Simulation summary

Experiment gives unstrained GaN (P63mc) a volume of 11.52 Å³/atom (diffraction). GFN1-xTB (tight binding) gives wurtzite GaN (-1.5% biaxial strain in the (0001) plane) a volume of 13 Å³/atom.

When unstrained SnO2 (P42/mnm) is measured, the volume is 11.91 Å³/atom (diffraction). PBEsol gives rutile SnO2 (P42/mnm) (+4.5% biaxial strain in the (001) plane) a volume of 13 Å³/atom.

In experiments on unstrained ZnO (P63mc), the volume is 11.80 Å³/atom (diffraction). Tersoff (force field) predicts that wurtzite ZnO (+2% biaxial strain in the (0001) plane) has a volume of 12 Å³/atom.

Experiment gives Y (P63/mmc) a volume of 33.79 Å³/atom (diffraction). PBEsol predicts that hcp Y (P63/mmc) has a volume of 31 Å³/atom.

r²SCAN gives ZrHf2C2N (P3m1) a volume of 12 Å³/atom.

PET-OMat-S+D3(BJ) (machine-learned potential) gives half-Heusler TiCoAs (F-43m) a volume of 14 Å³/atom.

Measurements on unstrained Pd (Fm-3m) find a volume of 14.75 Å³/atom (diffraction). MEAM (force field) gives Pd (Fm-3m) (-1% biaxial strain in the (001) plane) a volume of 15 Å³/atom.

r²SCAN predicts that TiNb2CN2 (P-6m2) has a volume of 11 Å³/atom.